First-principles data

Calculations on Mn₂Ta₅ (space group I4/mmm) with r²SCAN yield a density of states within about 0.2 eV of the Fermi level of 0.973 states/eV per atom, a spin polarisation near the Fermi level of -11.33 % and a largest spin moment on one atom of 3.426 μB.

Calculations on Zr₂WRu₃Si₃ (space group Amm2) (+1.5% biaxial strain in the (001) plane) with SG4 yield a density of states within about 0.2 eV of the Fermi level of 0.602 states/eV per atom, an energy relative to the unstrained cell of 7.507 meV/atom and a mean in-plane stress, positive in tension of 5.165 GPa.

Measurements on CoGa3 (P42/mnm) find a volume of 15.64 Å³/atom (diffraction). With GGA-PBEsol, we obtain for CoGa₃ (space group P4₂/mnm) a volume of 15.1 Å³/atom.

As measured, AlN (zincblende, F-43m) at ambient pressure has a band gap of 5.34 eV. Calculations on AlN (aluminum nitride) (space group F4̄3m) (at 9 GPa) with LAK yield a calculated band gap of 4.40 eV.

With GGA-PBEsol, we obtain for Os₃Ge (space group Pm3̄m) (on the lattice of Fe3Ge) a mean distance to the nearest neighbour of 2.534 Å and a mean distance from the Os site to its 12 nearest neighbours of 2.534 Å.

With rVV10, we obtain for C₁₀H₄Cl₅NO₂S (space group P1̄) (-1% uniaxial strain along [001]) an energy relative to the unstrained cell of 0.044 meV/atom and a uniaxial stress, positive in tension of -0.125 GPa.

With GGA-PBEsol, we obtain for YGaO3 (space group Imma) a formation energy of -2.80 eV/atom.

With GLLB-SC, we obtain for AuInGeSe₂S₂ (space group C2) (+1.6% uniaxial strain along [100], other dimensions held) an electron effective mass of 0.16 m_e.